Calculated properties

Formula  Space group  Case  Functional  Remark  Theoretical band gap [eV]  experiment
ScTlSnBr$_6$  P312  +1.5% uniaxial deformation along [1$\bar{1}$00]  r²SCAN  -  2.7  -
CsCl-type CoGa  -  (111) biaxial strain, ε$_∥$ = +3%, ε$_⊥$ = 0  HSE06  -  0.0  -
In$_8$P$_4$As$_3$Sb  P3m1  -  LDA  -  0.0  -
Hf$_2$TiS$_3$Se$_3$  P3m1  -  r²SCAN0  -  1.8  -
Zr$_2$WIn  P4/mmm  -  LDA  -  0.0  -
In$_2$TlAl$_2$Sb$_5$  Imm2  at 3 GPa  PBEsol  -  0.2  -
Pt$_4$Pd$_6$LiCu  I4/mmm  -  r²SCAN+rVV10  -  0.0  -
Cu$_2$MoBr$_6$  R$\bar{3}$  ε$_{biax}$ = -2.4% in the (0001) plane  PBEsol+DMFT  -  0.0  -
BaCd$_2$Ge$_2$  Fmmm  -  HISS  -  0.0  -
BaCaBeSb2  Cmc21  at 1 GPa  PBEsol  doubtful: the gap is so narrow that the bands may be crossed or inverted  0.0  -
Ni$_3$In$_2$Ge  P6/mmm  fixed Ni$_3$In$_2$Sn cell  HSE06  -  0.0  -
B4 ZnO  -  under +1.8% shear between [1$\bar{1}$00] and [11$\bar{2}$0]  HSE06  -  2.5  unstrained ZnO (P63mc): band gap = 3.34 eV
Ge$_2$SiN$_4$  R3m  -  HSEsol  -  3.2  -
Y$_2$Ag$_2$SeS$_3$  Cm  -  r²SCAN0  -  3.9  -
SrTiSi$_2$O$_7$  Cmcm  +1.5% uniaxial deformation along [001]  LDA  -  3.8  -
NbHfCN  I$\bar{4}$m2  -  r²SCAN  -  0.0  -
FeRu2In  R-3m  -  optB88-vdW  -  0.0  -
CsRbIn$_2$O$_2$  Cm  -  optB88-vdW  -  0.9  -
Li5CuO4  C2/m  -  LDA+U  -  1.0  -
KAu$_2$PSe$_4$  I222  at 1.5 GPa  HSE06  -  1.6  -
LiN$_3$  R$\bar{3}$m  -  DD-r²SCANH  -  7.0  -
hexagonal MoTe$_2$  -  uniaxial [11$\bar{2}$0] strain of +1%, laterally clamped  LDA  -  0.7  unstrained MoTe2 (2H hexagonal, P63/mmc): band gap = 0.83 eV
MgZnZrTiN$_4$  P2/m  -  r²SCAN  -  1.1  -
Co2CuAl  Fm-3m  on the lattice of Rh2CuAl  HSE06  -  0.0  -